Computed values

[GGA-PBEsol] Ni3Sn-type lanthanum trialuminide: length of lattice vector a = 6.610 Å, length of lattice vector c = 4.585 Å; vs experiment: a = 6.667, c = 4.616 Å (hexagonal, precipitate in Ti alloy)
[r²SCAN] orthorhombic bismuth tantalate: length of lattice vector a = 5.659 Å, unit-cell parameter b = 11.803 Å; vs experiment: a = 5.638, b = 11.773, c = 4.961 Å (diffraction, on the paper's own axes)